DFT results

trigonal YF3 in P-3c1, trigonal; DFT-r2SCAN; highest zone-centre line's slope with pressure 4.99 cm⁻¹ per GPa; highest zone-centre line's Grüneisen parameter 1.41; slope with pressure of the highest Raman-active line 4.99 cm⁻¹ per GPa; least Grüneisen parameter of a zone-centre line above 50 cm⁻¹ -2.83; bulk modulus under hydrostatic pressure 137 GPa; highest vibration at Γ, without the longitudinal shift 486 cm⁻¹; vs expt.: YF3 (Pnma): highest zone-centre phonon = 514 cm⁻¹ (295 K, polarized Raman)
orthorhombic IrGe in Pnma, orthorhombic; DFT-r2SCAN; highest zone-centre line's slope with pressure 1.73 cm⁻¹ per GPa; highest zone-centre line's Grüneisen parameter 1.20; highest Raman-active line's slope with pressure 1.75 cm⁻¹ per GPa; least Grüneisen parameter of a zone-centre line above 50 cm⁻¹ 1.20; bulk modulus under hydrostatic pressure 182 GPa; highest vibration at Γ, without the longitudinal shift 263 cm⁻¹
MgSnAs2 in P-4m2; r2SCAN+rVV10; highest zone-centre line's slope with pressure 8.07 cm⁻¹ per GPa; highest zone-centre line's Grüneisen parameter 1.47; highest Raman-active line's slope with pressure 8.07 cm⁻¹ per GPa; least Grüneisen parameter of a zone-centre line above 50 cm⁻¹ -2.38; bulk modulus under hydrostatic pressure 56 GPa; highest vibration at Γ, without the longitudinal shift 304 cm⁻¹
orthorhombic WLaB4 in Pbam, orthorhombic; DFT-r2SCAN; highest zone-centre line's slope with pressure 4.15 cm⁻¹ per GPa; highest zone-centre line's Grüneisen parameter 0.99; highest Raman-active line's slope with pressure 4.15 cm⁻¹ per GPa; least Grüneisen parameter of a zone-centre line above 50 cm⁻¹ 0.83; bulk modulus under hydrostatic pressure 202 GPa; highest vibration at Γ, without the longitudinal shift 850 cm⁻¹
Ir8Pt8BeSi7 in F-43m; DFT-r2SCAN; highest zone-centre line's slope with pressure 3.85 cm⁻¹ per GPa; highest zone-centre line's Grüneisen parameter 2.11; highest Raman-active line's slope with pressure 3.85 cm⁻¹ per GPa; least Grüneisen parameter of a zone-centre line above 50 cm⁻¹ 1.13; bulk modulus under hydrostatic pressure 253 GPa; highest vibration at Γ, without the longitudinal shift 463 cm⁻¹
tetragonal SnBeSb2 in I-42d, tetragonal; r2SCAN+rVV10; highest zone-centre line's slope with pressure 15.75 cm⁻¹ per GPa; highest zone-centre line's Grüneisen parameter 1.72; highest Raman-active line's slope with pressure 15.75 cm⁻¹ per GPa; least Grüneisen parameter of a zone-centre line above 50 cm⁻¹ -1.39; bulk modulus under hydrostatic pressure 54 GPa; highest vibration at Γ, without the longitudinal shift 492 cm⁻¹
FeN in P63mc; DFT-r2SCAN; highest zone-centre line's slope with pressure 3.26 cm⁻¹ per GPa; highest zone-centre line's Grüneisen parameter 0.92; highest Raman-active line's slope with pressure 4.90 cm⁻¹ per GPa; least Grüneisen parameter of a zone-centre line above 50 cm⁻¹ -1.16; bulk modulus under hydrostatic pressure 166 GPa
orthorhombic HfYOF5 in Pmc21, orthorhombic; DFT-r2SCAN; highest zone-centre line's slope with pressure -2.34 cm⁻¹ per GPa; highest zone-centre line's Grüneisen parameter -0.26; slope with pressure of the highest Raman-active line -2.34 cm⁻¹ per GPa; least Grüneisen parameter of a zone-centre line above 50 cm⁻¹ -0.26; bulk modulus under hydrostatic pressure 95 GPa; highest vibration at Γ, without the longitudinal shift 851 cm⁻¹
monoclinic V2P2O7 in C2/c, monoclinic; r2SCAN+U; highest zone-centre line's slope with pressure 4.06 cm⁻¹ per GPa; highest zone-centre line's Grüneisen parameter 0.42; highest Raman-active line's slope with pressure 4.06 cm⁻¹ per GPa; bulk modulus under hydrostatic pressure 120 GPa; highest vibration at Γ, without the longitudinal shift 1152 cm⁻¹
tetragonal BeRu4Ti2Si in I41/amd, tetragonal; DFT-r2SCAN; highest zone-centre line's slope with pressure 3.41 cm⁻¹ per GPa; highest zone-centre line's Grüneisen parameter 2.17; highest Raman-active line's slope with pressure 3.26 cm⁻¹ per GPa; least Grüneisen parameter of a zone-centre line above 50 cm⁻¹ 1.31; bulk modulus under hydrostatic pressure 241 GPa; highest vibration at Γ, without the longitudinal shift 378 cm⁻¹
tetragonal Mo5Ge3 in I4/mcm, tetragonal; DFT-r2SCAN; highest zone-centre line's slope with pressure 2.84 cm⁻¹ per GPa; highest zone-centre line's Grüneisen parameter 2.01; highest Raman-active line's slope with pressure 2.59 cm⁻¹ per GPa; least Grüneisen parameter of a zone-centre line above 50 cm⁻¹ 1.28; bulk modulus under hydrostatic pressure 230 GPa; highest vibration at Γ, without the longitudinal shift 326 cm⁻¹
YScSi2O4N2 in C2/c; DFT-r2SCAN; highest zone-centre line's slope with pressure 3.74 cm⁻¹ per GPa; highest zone-centre line's Grüneisen parameter 0.55; highest Raman-active line's slope with pressure 3.74 cm⁻¹ per GPa; least Grüneisen parameter of a zone-centre line above 50 cm⁻¹ -1.12; bulk modulus under hydrostatic pressure 160 GPa; highest vibration at Γ, without the longitudinal shift 1089 cm⁻¹
BeAlCrSe4 in Imma; DFT-r2SCAN; highest zone-centre line's slope with pressure 9.34 cm⁻¹ per GPa; highest zone-centre line's Grüneisen parameter 1.74; highest Raman-active line's slope with pressure 11.45 cm⁻¹ per GPa; least Grüneisen parameter of a zone-centre line above 50 cm⁻¹ -0.26; bulk modulus under hydrostatic pressure 81 GPa; highest vibration at Γ, without the longitudinal shift 431 cm⁻¹
tetragonal AlRu2Ge2 in P-4c2, tetragonal; r2SCAN+rVV10; highest zone-centre line's slope with pressure 5.30 cm⁻¹ per GPa; highest zone-centre line's Grüneisen parameter 2.10; highest Raman-active line's slope with pressure 5.30 cm⁻¹ per GPa; least Grüneisen parameter of a zone-centre line above 50 cm⁻¹ 0.44; bulk modulus under hydrostatic pressure 170 GPa; highest vibration at Γ, without the longitudinal shift 429 cm⁻¹
hexagonal BeBaGe in P63/mmc, hexagonal; DFT-PBEsol; highest zone-centre line's slope with pressure 13.16 cm⁻¹ per GPa; highest zone-centre line's Grüneisen parameter 1.83; highest Raman-active line's slope with pressure 14.51 cm⁻¹ per GPa; least Grüneisen parameter of a zone-centre line above 50 cm⁻¹ 0.41; bulk modulus under hydrostatic pressure 49 GPa; highest vibration at Γ, without the longitudinal shift 351 cm⁻¹
monoclinic Rh5Al3Mn2Be2Se16 in P2/m, monoclinic; DFT-r2SCAN; highest zone-centre line's slope with pressure 10.95 cm⁻¹ per GPa; highest zone-centre line's Grüneisen parameter 2.29; highest Raman-active line's slope with pressure 10.95 cm⁻¹ per GPa; least Grüneisen parameter of a zone-centre line above 50 cm⁻¹ -0.50; bulk modulus under hydrostatic pressure 85 GPa; highest vibration at Γ, without the longitudinal shift 407 cm⁻¹
rhombohedral Y4Ba3O9 in R3, rhombohedral; DFT-r2SCAN; highest zone-centre line's slope with pressure 7.85 cm⁻¹ per GPa; highest zone-centre line's Grüneisen parameter 1.34; slope with pressure of the highest Raman-active line 7.85 cm⁻¹ per GPa; least Grüneisen parameter of a zone-centre line above 50 cm⁻¹ 0.52; bulk modulus under hydrostatic pressure 112 GPa; highest vibration at Γ, without the longitudinal shift 656 cm⁻¹
cubic BePt6Ir2Si3 in F-43m, cubic; DFT-r2SCAN; highest zone-centre line's slope with pressure 3.88 cm⁻¹ per GPa; highest zone-centre line's Grüneisen parameter 2.00; highest Raman-active line's slope with pressure 3.88 cm⁻¹ per GPa; least Grüneisen parameter of a zone-centre line above 50 cm⁻¹ 0.96; bulk modulus under hydrostatic pressure 239 GPa; highest vibration at Γ, without the longitudinal shift 463 cm⁻¹